Crystal	Symmetry	System	Functional	Remark	Result	lab value
BiMnO3	R3c	-	GGA-PBEsol	-	mean atomic volume 12.0 Å³/atom	-
WSSe	Pm	two-dimensional crystal, 1 layer	optB86b-vdW	doubtful	conduction band minimum below the vacuum level 3.44 eV	-
PbSrNb2O6	Cmmm	N substituting for O (2-fold site), 1 in 18	r²SCAN	-	energy of substitution 2.03 eV	-
Ir2Cu	I4/mcm	(101) surface, 3.5 Å film	PW91	-	average DOS within approximately ±0.2 eV of the Fermi level 1.035 states/eV per atom	-
InGaS2	P63mc	-	PET-MAD-S 1.6+D3(BJ) (machine-learned potential)	-	modulus of rigidity (Hill average) 19.66 GPa; modulus of elasticity (Hill average) 49.64 GPa; c11 93.58 GPa; c12 30.98 GPa; c13 12.92 GPa; c33 42.51 GPa	-
LaYAg2W4O16	C2	-	GGA-PBE	doubtful	electron band mass 1.37 mₑ	-
(100)-oriented beta-Sn surface	I41/amd	11.9 Å film	LDA	doubtful: the k-mesh, or the interpolation on it, may be too coarse	average DOS within approximately ±0.2 eV of the Fermi level 0.562 states/eV per atom	-
Sn6SiGeO16	Pmmm	-	LAK	-	electron band mass 0.25 mₑ	-
ZrGa2	Cmmm	-	vdW-DF-C09	-	average DOS within approximately ±0.2 eV of the Fermi level 0.345 states/eV per atom	-
MoGeSi	I4mm	W substituting for Mo, 11.1% W	GGA-PBE	-	average DOS within approximately ±0.4 eV of the Fermi level 0.195 states/eV per atom	-
HfSn	P213	(001) surface, 8.4 Å film	PET-MAD-S 1.6 (machine-learned potential)	-	E_surf 1.42 J/m^2	-
Co4Al3Fe	Im-3m	Cr replacing Fe (CrFe), 1 in 4	LDA	-	average DOS within approximately ±0.4 eV of the Fermi level 0.688 states/eV per atom; spin polarization near the Fermi level 14.50 %; total spin moment ms of the cell 17.96 μ_B; max. atomic spin moment ms 2.621 μ_B	-
AlSb	P3m1	Si substituting for Al, 1 in 18	LDA	-	calculated widest DOS gap near the Fermi level EF 0.393 eV; calculated energy gap between occupied and unoccupied states 0.000 eV	undoped AlSb (F-43m): band gap = 1.65 eV (indirect)
Ga2NAs	P3m1	-	GGA-PBEsol	-	mean atomic volume 16.6 Å³/atom	-
(10-11)-oriented Cu4Al surface	R-3m	9.2 Å film	revPBE	doubtful	electronic DOS g(EF) 0.348 states/eV per atom	-
Nb3Sn	Pm-3m	-	GGA-PBE	-	E_f -0.05 eV per atom	NbSn0.3333 (alloy, Pm-3n): formation enthalpy = -21.59 kJ/mol, or -0.1678 eV/atom (298 K, Knudsen effusion mass spectrometry at high temperature)
Y3Sc2AlN6	P3m1	-	MACE-MPA-0 (machine-learned potential)	-	modulus of rigidity (Hill average) 117.0 GPa; modulus of elasticity (Hill average) 290.3 GPa; c11 351.5 GPa; c12 119.6 GPa; c13 89.12 GPa; c33 380.8 GPa	-
Ni2Cu3	C2/m	-	PW91	doubtful: it includes the strain energy of another functional's geometry	E_f 0.04 eV per atom	-
tetradymite-type Bi2Te2Se	-	two-dimensional crystal, 3 layers	vdW-DF2	-	electron band mass 0.09 mₑ	-
MgZn3O4	Pm	-	rSCAN	doubtful: it includes the strain energy of another functional's geometry	E_f -2.00 eV per atom	-
(11-20)-oriented NbMoCN surface	P3m1	7.3 Å film	SevenNet-0 (machine-learned potential)	-	E_surf 1.65 J/m^2	-
Hf2Ta3	C2/m	-	PET-OMAD-S (machine-learned potential)	-	mean atomic volume 19.0 Å³/atom	-
Sr4Te3Se	Pm-3m	-	GGA-PBE	-	modulus of rigidity (Hill average) 23.58 GPa; modulus of elasticity (Hill average) 58.09 GPa; VRH Poisson's ratio 0.232; longitudinal wave speed cL in a polycrystal 3.814 km s⁻¹; transverse elastic wave velocity in the polycrystal 2.253 km s⁻¹; θD^el 224.4 K	-
SnSSe	Cm	sheet, 1 layer	HSE06@PBE	-	calculated smallest direct gap 1.557 eV	-
(001)-oriented theta-Al2O3 surface	C2/m	5.5 Å film	BLYP	doubtful: it includes the strain energy of another functional's geometry	E_surf 0.96 J/m^2	Al2O3 (phase not stated): mean surface energy = 0.905 J/m² (polycrystal)
HfZrN2	P4/mmm	-	LDA	-	mean atomic volume 11.4 Å³/atom	-
MnPtFe6	P4/mmm	neutral Fe-on-Mn antisite, 32-atom cell	r²SCAN	-	average DOS within approximately ±0.4 eV of the Fermi level 0.736 states/eV per atom; spin polarization near the Fermi level -52.62 %; total spin moment ms of the cell 80.03 μ_B; max. atomic spin moment ms 3.180 μ_B	-
(010)-oriented HfTiSi2 surface	P21/m	7.4 Å film	optB88-vdW	-	work function Φ 3.93 eV	-
HfZrMo4	F-43m	neutral antisite Hf on the Mo sublattice (HfMo), 24-atom cell	GGA-PBE	-	average DOS within approximately ±0.4 eV of the Fermi level 0.662 states/eV per atom	-
Ge2Sb2Te5	Cm	(010) surface, 12.0 Å film	r²SCAN	-	average nearest-neighbor distance 2.770 Å; slab thickness between the outermost nuclei 9.684 Å; minimum nearest-neighbour distance 2.718 Å	-
Co2NiSi6	P-3m1	-	GGA-PBEsol	-	E_f -0.57 eV per atom	-
α-Pb3V2O8	-	Bi replacing Pb (Bi_Pb) (8-fold site), 1 in 6	r²SCAN	-	calculated widest DOS gap near the Fermi level EF 2.726 eV; calculated energy gap between occupied and unoccupied states 0.000 eV	-